GFN1-xTB (tight binding) run on Ga4P3Bi [P-4m2] finished: volume per atom = 25.7 Å³ per atom
rev-vdW-DF2 run on GeSc4Te7 [P-3m1] finished: formation energy per atom = -1.00 eV per atom
LDA run on Bi2Sb2Te3Se3, two-dimensional crystal, -1.6% biaxial strain in its plane finished: VBM depth below vacuum = 5.20 eV
PBEsol run on PbKIClBr [Pmmm] finished: orientationally averaged effective hole mass (harmonic average) = 0.126 m_e
PBE run on TiNb3Se8 [C2/m] finished: mass density = 5.908 g/cc, average nearest-neighbour interatomic distance = 2.553 angstrom, lattice parameter a = 11.72 angstrom, lattice constant b = 6.977 angstrom, c-axis lattice parameter = 6.586 angstrom, conventional-cell β = 90.42 deg
PBEsol run on AlNbTiC [P-3m1], -3% uniaxial strain along [0001] finished: volume per atom = 13.7 Å³ per atom
r2SCAN run on MoS2, sheet, +2% uniaxial strain along a shortest lattice vector finished: VBM depth below vacuum = 6.06 eV
PBE run on wurtzite beryllium sulfide finished: mass density = 2.336 g/cc, average nearest-neighbour interatomic distance = 2.114 angstrom, lattice parameter a = 3.446 angstrom, c-axis lattice parameter = 5.678 angstrom, average S-site bond length (4 nearest neighbors) = 2.117 angstrom [observed: BeS (ZnS type, F-43m): density = 2.36 g/cm³]
PBE run on Sn2Cd3Pt3 [Pm] finished: density of states N(E) averaged over approximately E_F ± 0.2 eV = 0.329 states/eV per atom
PBEsol run on HfNF [F-43m] finished: formation energy per atom = -2.48 eV per atom
vdW-DF2 run on lanthanum metaborate [C2] finished: volume per atom = 11.4 Å³ per atom [observed: LaB3O6 (C2/c): volume = 10.60 Å³/atom (diffraction)]
PET-OMat-S+D3(BJ) (machine-learned potential) run on thortveitite-type Ca2As2O7 [C2/m] finished: volume per atom = 14.7 Å³ per atom